Within PBEsol, GaIn5N6 in #157 is found to have an atomic volume of 15 Å^3/atom.
Within HSE06, RaS2 in #15 ((001) in-plane biaxial strain of +0.8%) is found to have an atomic volume of 32 Å^3/atom.
double perovskite ScBa2SbO6 was studied in HISS+SOC, where its atomic volume equals 14 Å^3/atom.
Within HSE06, KSe in #71 is found to have an atomic volume of 38 Å^3/atom.
Within MACE-MPA-0 (machine-learned potential), CdPdYGe2 in #119 is found to have an atomic volume of 20 Å^3/atom.
Within rMS-RPBEl, rock-salt GaTe in #225 (uniaxial [111] strain of -3%) is found to have an atomic volume of 25 Å^3/atom. In experiments on unstrained GaTe (C2/m), the volume is 29.94 Å³/atom (diffraction).
Zn5S2SeTe2 in #12 was studied in r2SCAN+rVV10, where its atomic volume equals 20 Å^3/atom.
Within PET-OMat-S (machine-learned potential), NbAs2 in #12 ((100) in-plane biaxial strain of -3%) is found to have an atomic volume of 18 Å^3/atom. When unstrained NbAs2 (C2/m) is measured, the volume is 18.01 Å³/atom (295 K, diffraction).
InKSi in #187 was studied in r²SCAN, where its atomic volume equals 32 Å^3/atom.
Within mBEEF, Bi2TmS4Br in #123 is found to have an atomic volume of 27 Å^3/atom.
Within HSE06, Ru4Sr2Si3Ge in #38 is found to have an atomic volume of 19 Å^3/atom.
Within HISS, Bi2Sn2Te2S3 in #8 is found to have an atomic volume of 31 Å^3/atom.